DFT results

[r2SCAN+rVV10] MnPS3 [C2/m], sheet, 1 layer (remark: not the ground state): formation enthalpy = -0.68 eV per atom
[SevenNet-l3i5+D3(BJ) (machine-learned potential)] BiAgSCl₂ [Cmcm]: volume per atom = 23.5 Å3/atom; vs measured: volume = 24.02 Å³/atom (diffraction)
[PET-OMAD-S+D3(BJ) (machine-learned potential)] InSc₂YN₄ [R3m]: volume per atom = 12.0 Å3/atom
[SevenNet-l3i5 (machine-learned potential)] rutile TiO₂ (1 0 0) surface, 4.6-Å-thick slab: surface energy per unit area = 0.59 J/m2; vs measured: TiO2 (rutile, P42/mnm): mean surface energy = 2.2 J/m² (surface enthalpy)
[r2SCAN] ordered TaAs₀.₂₅P₀.₇₅ [Cm]: average distance from Ta to its 6 nearest neighbors = 2.554 Å
[PBEsol+U] delafossite CoPdO₂ (11-20) surface, 7.2-Å-thick slab (remark: doubtful: it includes the strain energy of another functional's geometry): surface energy per unit area = 1.80 J/m2
[r2SCAN+D3(BJ)] alpha-MgCl₂ [R-3m], free-standing 2D crystal, 3-layer slab: CBM depth below vacuum = 1.74 eV
[RPBE] Zn₂HgMg₂Te₅ [R3m]: hole conductivity effective mass (directional harmonic mean) = 0.260 m_e
[SevenNet-0 (machine-learned potential)] stishovite (SiO2) [P42/mnm]: volume per atom = 8.0 Å3/atom; vs measured: volume = 7.75 Å³/atom (diffraction)
[PBEsol] Pd₂BaCTe [Pmm2], V_{C}⁰ defect, supercell of 30 atoms: near-Fermi-level density of states (DOS, window half-width ≈ 0.4 eV) = 0.440 states/eV per atom
[WC] AlGaAsP [I2₁2₁2₁]: calculated bandgap energy = 1.21 eV
[PET-OMat-S (machine-learned potential)] ordered CaSn₀.₅Ge₀.₅ (0 1 0) surface [Amm2], 9.4-Å-thick slab: surface energy per unit area = 0.74 J/m2